Volume: theory against experiment

K2Co(SO4)2·6H2O (P21/c)
- calculated, r2SCAN+U: 10.49 Å³/atom
- measured: 10.61 Å³/atom (diffraction)
- measured: 10.63 Å³/atom (diffraction)

NaAgO (I4/mmm)
- calculated, PBEsol: 16.93 Å³/atom
- calculated, PBE: 17.86 Å³/atom
- calculated, r²SCAN: 16.97 Å³/atom
- measured: 17.43 Å³/atom (diffraction)

(NH4)2InCl5·H2O (Pnma)
- calculated, r2SCAN+rVV10: 12.68 Å³/atom
- measured: 13.24 Å³/atom (diffraction)

hexahydroborite (Ca[B(OH)4]2·2H2O)
- calculated, r2SCAN+rVV10: 7.78 Å³/atom
- calculated, the RPA on the volume (on r2SCAN's orbitals): 8.18 Å³/atom
- measured: 8.27 Å³/atom (diffraction)